Formula  Symmetry  System  experimental value  Functional  Remark  Result
NaNbO3  R3m  +3.6% biaxial strain in the (11-20) plane  unstrained NaNbO3 (perovskite, Pbcm): band gap 3.3 eV  GW (G0W0 from PBE)  -  theoretical band gap 4.05 eV
CoNiTe2  P-3m1  -  -  PBEsol  -  lowest optical phonon frequency at Γ (imaginary shown as negative) 92.57 cm-1
B2NSb  Cmm2  -  -  PBE+D3  doubtful: it includes the strain energy of another functional's geometry  formation enthalpy 0.61 eV/atom
α-AlAsO4  -  -  -  PBE  -  theoretical band gap 3.87 eV
Mg3Pb5S7Se  R3m  (0001) biaxial strain, ε = +0.8%  -  PBEsol  -  volume per atom 23.0 Å³ per atom
B2 TiCo  Pm-3m  -  -  PBE  -  average DOS within approximately ±0.2 eV of the Fermi level 0.904 states/eV per atom; mean carrier speed at the Fermi energy 3.395 10⁵ m/s; spin polarization P close to the Fermi level 41.93 %; max. atomic spin moment ms 0.948 μB
Mo2Ni3Ag3  Pm  strained +4.5% in shear between [010] and [100]  -  PBE  -  average DOS within approximately ±0.2 eV of the Fermi level 0.844 states/eV per atom; total energy per atom referenced to zero strain 4.634 meV/atom; shear stress σs 2.194 GPa
ordered Hf0.5Zr0.5SiO4  I-4  ε_[001] = -1%, uniaxial  -  PBEsol  doubtful  me* 6.24 m_0
VNbO4  P-4m2  -  -  PBE  -  net spin moment 0.33 Bohr magnetons per atom
SrScCuS3  Cmcm  fixed SrLuCuS3 cell  -  r2SCAN+rVV10  -  theoretical minimum direct band gap 1.350 eV
InGa4As5  Imm2  -1% biaxial strain in the (001) plane  -  AM05  -  total energy per atom referenced to zero strain 1.602 meV/atom; average of the two in-plane principal stresses (tension taken as positive) -1.071 GPa
Bi2Te3  -  freestanding sheet  -  PBEsol  -  electron affinity 4.47 eV
ordered Mg0.5Cd0.5Cl2  -  freestanding sheet  -  PET-OMAD-S+D3(BJ) (machine-learned potential)  without LO-TO splitting  ω_max(Γ) 326 cm-1
PbCdSSe  P63mc  ε_[0001] = -1.5%, uniaxial  -  PET-OMat-S (machine-learned potential)  -  volume per atom 29.6 Å³ per atom
Li3Ni3AgO8  R-3m  (0001) biaxial strain, ε = +3%  -  PBEsol  -  net spin moment 0.21 Bohr magnetons per atom
ordered GaSe0.5S0.5  P-6m2  (0001) biaxial strain, ε = -1.2%  -  r2SCAN+rVV10  -  out-of-plane strain ε⊥ for the (0001) orientation 0.615 %
ordered Zn0.5Hg0.5S0.5Se0.5  R3m  ε_[11-20] = +2%, uniaxial  -  MACE-MPA-0 (machine-learned potential)  -  total energy per atom referenced to zero strain 1.590 meV/atom; stress along the uniaxial loading direction (positive for tension) 1.004 GPa
Ba2FeNbO6  P4/mmm  ε_[001] = +1.2%, uniaxial  -  AM05+U  not the ground state  theoretical band gap 0.00 eV
zinc-blende ZnS  F-43m  -  shear modulus 30.9 GPa (isotropic average of measured elastic constants), Young's modulus 75 GPa (zincblende), C11 104.6 GPa (zincblende, 300 K), C12 65.3 GPa (zincblende, 300 K), C44 46.2 GPa (cubic ZnS structure), Poisson's ratio 0.28 (Cleartran grade)  CHGNet 0.3.0 (machine-learned potential)  -  arithmetic mean of the Voigt and Reuss shear moduli 15.73 GPa; Young's modulus (Voigt–Reuss–Hill average) 43.15 GPa; single-crystal elastic constant C11 70.53 GPa; single-crystal elastic constant C12 48.83 GPa; single-crystal elastic constant C44 20.18 GPa; ν (Hill average) 0.372
Cd3Zn3S5Se  P3m1  -  -  Stillinger-Weber (force field)  -  volume per atom 22.7 Å³ per atom
Tl5Sb4Bi  I-4m2  -  -  PBEsol  doubtful: it includes the strain energy of another functional's geometry  formation enthalpy 0.20 eV/atom
InGa7Se7S  P3m1  +0.75% shear strain between [1-100] and [0001]  -  r2SCAN+D3(BJ)  -  theoretical minimum direct band gap 1.339 eV
InS  -  sheet, on the lattice of InSe  -  PBE  -  average nearest-neighbour interatomic distance 2.589 Å; thickness excluding van der Waals radii 5.004 Å; mean distance d_avg of the 3 nearest atoms from the S site 2.589 Å
PdPtSeTe  Pmm2  -  -  LDA  doubtful  average DOS within approximately ±0.2 eV of the Fermi level 0.185 states/eV per atom
CdHg4S5  I-4m2  -  -  rev-vdW-DF2  -  lowest optical phonon frequency at Γ (imaginary shown as negative) 22.78 cm-1
Pb2SnZr3O9  P4/mmm  -  -  SevenNet-l3i5 (machine-learned potential)  -  volume per atom 14.9 Å³ per atom
Mg3Na2P2S  P4/mmm  (001) biaxial strain, ε = -2.4%  -  WC  -  average DOS within approximately ±0.2 eV of the Fermi level 0.184 states/eV per atom; total energy per atom referenced to zero strain 9.245 meV/atom; average of the two in-plane principal stresses (tension taken as positive) -3.334 GPa
rock-salt PbSe  -  (001) biaxial strain, ε = -1.6%  unstrained PbSe (NaCl type, Fm-3m): zone-centre TO phonon 44 cm⁻¹ (77 K)  r2SCAN  without LO-TO splitting  ω_max(Γ) 58 cm-1
PdInSn  P3m1  -  -  PET-OMat-S (machine-learned potential)  -  formation enthalpy -0.29 eV/atom
sulvanite-type Cu3VTe4  P-43m  -  -  WC  -  volume per atom 24.2 Å³ per atom
InSi2NbO8  I-4m2  -  -  PET-MAD-S 1.6 (machine-learned potential)  -  single-crystal elastic constant C44 92.71 GPa; ν (Hill average) 0.310; longitudinal sound velocity vl (polycrystalline) 8.328 km s⁻¹; polycrystalline transverse sound velocity 4.370 km s⁻¹; Debye temperature from elastic constants 661.8 K
ordered Ge0.75Si0.25  P-4m2  +1.5% strain along the [100] axis, no transverse cell relaxation  -  GFN1-xTB (tight binding)  without LO-TO splitting  ω_max(Γ) 313 cm-1